Computed values

## Mo7Co6 [R-3m], uniaxial strain ε = +1.5% along [1-100]
EAM (force field) results
volume: 14.2 Å^3/atom

## Nb3Rh [Cmcm]
PBEsol results
volume: 16.4 Å^3/atom
experimental value: Nb3Rh (Pm-3n): volume 16.73 Å³/atom (diffraction)

## ordered Mg0.4Zn0.6S [Imm2], uniaxial strain ε = +1% along [010]
r2SCAN results
volume: 20.8 Å^3/atom

## Sc2YSe [R3m]
PET-MAD-S 1.6 (machine-learned potential) results
volume: 25.4 Å^3/atom

## ZrClI3 [P6_3mc]
rev-vdW-DF2 results
remark: doubtful: two programs disagree under rev-vdW-DF2
volume: 44.5 Å^3/atom

## ordered Mg0.4Hg0.6Te [I-4m2], +1.6% equibiaxial strain in (001)
SevenNet-0 (machine-learned potential) results
volume: 36.3 Å^3/atom

## Ni6SiGe [R-3m], +1.5% uniaxial strain along [0001]
PBEsol results
volume: 10.8 Å^3/atom

## ZnMoN2 [P63mc]
vdW-DF3-opt1 results
volume: 10.5 Å^3/atom

## MgTa2O6 [P42/mnm], +1.5% uniaxial strain along [110]
r2SCAN results
volume: 11.5 Å^3/atom
experimental value: unstrained MgTa2O6 (P42/mnm): volume 11.38 Å³/atom (diffraction)

## ordered Mg0.25Cd0.75Te [I-42m], -0.75% equibiaxial strain in (110)
PBEsol results
volume: 33.7 Å^3/atom

## CuSiNS [R3m]
PBEsol results
volume: 18.8 Å^3/atom

## Ga4AlInN6 [Cmmm], uniaxial strain ε = -1.6% along [001]
rev-vdW-DF2 results
volume: 10.2 Å^3/atom